DFT results

Crystal	Space group	Case	expt.	Functional	Result
ScCsSeTe	R3m	-	-	r2SCAN meta-GGA	volumetric mass density 4.866 g/cm³; mean nearest-neighbour distance 3.042 Å; unit-cell edge length a 4.180 Å; c-axis lattice parameter 26.00 Å; mean Sc-site bond distance (CN = 6) 2.869 Å
ZnCdOS	P4/nmm	-	-	DFT (PBEsol)	volumetric mass density 5.756 g/cm³; mean nearest-neighbour distance 2.289 Å; unit-cell edge length a 3.812 Å; c-axis lattice parameter 8.969 Å; mean Zn-site bond distance (CN = 4) 1.988 Å
HfSe2Br2	P-1	-	-	r²SCAN+D3(BJ)	volumetric mass density 5.965 g/cm³; mean nearest-neighbour distance 2.550 Å; unit-cell edge length a 6.749 Å; cell length b 7.042 Å; c-axis lattice parameter 7.329 Å; mean nearest-neighbour (NN) distance of bromine for a coordination number of 2 2.755 Å
Zr2N	R-3m	-	-	DFT (PBEsol)	volumetric mass density 6.823 g/cm³; mean nearest-neighbour distance 2.245 Å; unit-cell edge length a 3.254 Å; c-axis lattice parameter 15.64 Å; mean Zr-site bond distance (CN = 3) 2.245 Å
Sn2AgCu2	P-3m1	-	-	r2SCAN meta-GGA	volumetric mass density 8.372 g/cm³; mean nearest-neighbour distance 2.682 Å; unit-cell edge length a 4.428 Å; c-axis lattice parameter 5.519 Å; mean Cu-site bond distance (CN = 8) 2.719 Å
GaAgY2	Amm2	-	-	r2SCAN meta-GGA	volumetric mass density 6.094 g/cm³; mean nearest-neighbour distance 2.961 Å; unit-cell edge length a 4.551 Å; cell length b 3.790 Å; c-axis lattice parameter 11.23 Å; mean Ga-site bond distance (CN = 9) 3.036 Å
ZrSnSe3Te	P3m1	-	-	r²SCAN+rVV10	volumetric mass density 5.772 g/cm³; mean nearest-neighbour distance 2.747 Å; unit-cell edge length a 3.868 Å; c-axis lattice parameter 12.75 Å; mean Sn-site bond distance (CN = 6) 2.811 Å
IrCuHf2	Fm-3m	-	-	r2SCAN meta-GGA	volumetric mass density 14.92 g/cm³; mean nearest-neighbour distance 2.808 Å; unit-cell edge length a 6.485 Å; mean Cu-site bond distance (CN = 8) 2.808 Å
CuLa2Si	Pmm2	-	-	DFT (PBEsol)	volumetric mass density 6.738 g/cm³; mean nearest-neighbour distance 2.844 Å; unit-cell edge length a 3.891 Å; cell length b 4.496 Å; c-axis lattice parameter 5.204 Å; mean Si-site bond distance (CN = 12) 3.204 Å
Cu2SnO2	C2/c	-	-	r2SCAN meta-GGA	volumetric mass density 6.674 g/cm³; mean nearest-neighbour distance 1.922 Å; unit-cell edge length a 8.007 Å; cell length b 8.152 Å; c-axis lattice parameter 5.730 Å; lattice parameter β (conventional cell) 132.3 deg
PbSn4SeTe4	R3m	-	-	r2SCAN meta-GGA	volumetric mass density 6.555 g/cm³; mean nearest-neighbour distance 3.057 Å; unit-cell edge length a 4.469 Å; c-axis lattice parameter 55.86 Å; mean Pb-site bond distance (CN = 6) 3.203 Å
TaNbCS2	C2/m	-	-	r²SCAN+D3(BJ)	volumetric mass density 7.333 g/cm³; mean nearest-neighbour distance 2.328 Å; unit-cell edge length a 17.16 Å; cell length b 3.273 Å; c-axis lattice parameter 5.676 Å; lattice parameter β (conventional cell) 96.26 deg
rock-salt MgS	Fm-3m	-	density = 2.68 g/cm³ (cubic, theoretical density), a = 5.19 Å (cF8)	r2SCAN meta-GGA	volumetric mass density 2.671 g/cm³; mean nearest-neighbour distance 2.597 Å; unit-cell edge length a 5.194 Å; minimum pair distance r_min around Mg sites 2.597 Å
Cd2MgSe2Te	Cm	-	-	r2SCAN meta-GGA	volumetric mass density 4.928 g/cm³; mean nearest-neighbour distance 2.644 Å; unit-cell edge length a 14.57 Å; cell length b 4.407 Å; c-axis lattice parameter 6.186 Å; lattice parameter β (conventional cell) 114.9 deg
AlGaCaTe4	P4/nbm	-	-	r2SCAN meta-GGA	volumetric mass density 4.822 g/cm³; mean nearest-neighbour distance 2.745 Å; unit-cell edge length a 8.137 Å; c-axis lattice parameter 6.732 Å; mean Ca-site bond distance (CN = 8) 3.430 Å
InZnPtTi	F-43m	-	-	r2SCAN meta-GGA	volumetric mass density 10.66 g/cm³; mean nearest-neighbour distance 2.777 Å; unit-cell edge length a 6.413 Å; mean Pt-site bond distance (CN = 8) 2.777 Å
BeSe2	Pa-3	-	-	r2SCAN meta-GGA	volumetric mass density 5.302 g/cm³; mean nearest-neighbour distance 2.402 Å; unit-cell edge length a 5.936 Å; average distance from the Se site to its first coordination shell 2.363 Å
BiInS	P2_1/m	-	-	DFT (PBEsol)	volumetric mass density 6.881 g/cm³; mean nearest-neighbour distance 2.657 Å; unit-cell edge length a 4.861 Å; cell length b 4.088 Å; c-axis lattice parameter 8.668 Å; lattice parameter β (conventional cell) 94.25 deg
Y3HfAl8	P3m1	-	-	r2SCAN meta-GGA	volumetric mass density 4.717 g/cm³; mean nearest-neighbour distance 2.853 Å; unit-cell edge length a 5.430 Å; c-axis lattice parameter 9.113 Å; mean Y-site bond distance (CN = 16) 3.256 Å
SO2	Ima2	-	SO2 (phase not stated): density = 1.928 g/cm³ (82 K)	DFT (PBEsol)	volumetric mass density 1.484 g/cm³; mean nearest-neighbour distance 1.451 Å; unit-cell edge length a 8.184 Å; cell length b 14.96 Å; c-axis lattice parameter 4.682 Å; average distance from the S site to its first coordination shell 2.191 Å
InLiGeF6	P312	-	-	r2SCAN meta-GGA	volumetric mass density 3.756 g/cm³; mean nearest-neighbour distance 1.937 Å; unit-cell edge length a 5.109 Å; c-axis lattice parameter 6.031 Å; mean In-site bond distance (CN = 6) 2.753 Å
CuCo2Nb	Fm-3m	+0.75% biaxial strain in the (001) plane	-	r2SCAN meta-GGA	volumetric mass density 9.318 g/cm³; mean nearest-neighbour distance 2.514 Å; shortest Nb nearest-neighbour distance 2.514 Å; distance from niobium to the furthest atom in its first coordination sphere 2.514 Å; strain along the (001) plane normal -1.140 %
KAuF6	R-3	-	a = 7.496 Å (single crystal, 200 K, single-crystal XRD)	r2SCAN meta-GGA	volumetric mass density 4.976 g/cm³; mean nearest-neighbour distance 2.030 Å; unit-cell edge length a 7.461 Å; c-axis lattice parameter 7.269 Å; mean K-site bond distance (CN = 12) 2.890 Å
ScGaCu2Te4	I-4	-	-	DFT (PBEsol)	volumetric mass density 5.552 g/cm³; mean nearest-neighbour distance 2.597 Å; unit-cell edge length a 6.048 Å; c-axis lattice parameter 12.30 Å; mean Sc-site bond distance (CN = 4) 2.776 Å
Zr4S2TeSe5	P1	-	-	r²SCAN+D3(BJ)	volumetric mass density 5.105 g/cm³; mean nearest-neighbour distance 2.640 Å; unit-cell edge length a 7.270 Å; cell length b 7.349 Å; c-axis lattice parameter 7.557 Å; mean nearest-neighbour (NN) distance of selenium for a coordination number of 3 2.691 Å
Sc2LaNC2	P-3m1	-	-	r2SCAN meta-GGA	volumetric mass density 5.083 g/cm³; mean nearest-neighbour distance 2.397 Å; unit-cell edge length a 3.401 Å; c-axis lattice parameter 8.699 Å; mean C-site bond distance (CN = 3) 2.391 Å
Cu2SnGeAs4	I-4	-	-	r2SCAN meta-GGA	volumetric mass density 5.704 g/cm³; mean nearest-neighbour distance 2.400 Å; unit-cell edge length a 5.660 Å; c-axis lattice parameter 11.24 Å; mean nearest-neighbour (NN) distance of germanium for a coordination number of 4 2.456 Å; mean nearest-neighbour (NN) distance of tin for a coordination number of 4 2.634 Å
ZrTi3C2As2	P3m1	-	-	r2SCAN meta-GGA	volumetric mass density 6.024 g/cm³; mean nearest-neighbour distance 2.316 Å; unit-cell edge length a 3.287 Å; c-axis lattice parameter 12.04 Å; mean Zr-site bond distance (CN = 3) 2.304 Å
YGeNO2	Imma	-	-	HSE06 hybrid DFT	volumetric mass density 6.473 g/cm³; mean nearest-neighbour distance 1.991 Å; unit-cell edge length a 5.293 Å; cell length b 7.394 Å; c-axis lattice parameter 5.442 Å; mean Y-site bond distance (CN = 11) 2.632 Å
Ta3Ru	P4/mmm	-	-	r2SCAN meta-GGA	volumetric mass density 15.91 g/cm³; mean nearest-neighbour distance 2.781 Å; unit-cell edge length a 3.201 Å; c-axis lattice parameter 6.560 Å; mean Ru-site bond distance (CN = 14) 2.964 Å
Ru	R-3m	-	Ru (hcp, P63/mmc): density = 12.2 g/cm³ (293 K)	r2SCAN meta-GGA	volumetric mass density 12.41 g/cm³; mean nearest-neighbour distance 2.623 Å; unit-cell edge length a 2.701 Å; c-axis lattice parameter 19.27 Å; mean Ru-site bond distance (CN = 12) 2.675 Å
Cu3Rh	Pmmm	-	-	r2SCAN meta-GGA	volumetric mass density 10.03 g/cm³; mean nearest-neighbour distance 2.545 Å; unit-cell edge length a 2.572 Å; cell length b 3.605 Å; c-axis lattice parameter 5.243 Å; mean Rh-site bond distance (CN = 12) 2.597 Å